Simulation summary

| Formula | Space group | Case | expt. | Functional | Result |
|---|---|---|---|---|---|
| BaZrN2 | P4/nmm | at 16 GPa | BaZrN2 (P4/nmm) at ambient pressure: band gap = 1.97 eV (polycrystal, optical absorption edge) | BLYP | calculated VBM–CBM gap 1.07 eV |
| Hf₄N | Pm3̄m | -2.25% axial strain along [001] at fixed cross-section | - | HSE03 | minimum optical phonon frequency ω_min at the Γ point (imaginary modes negative) 96.35 1/cm |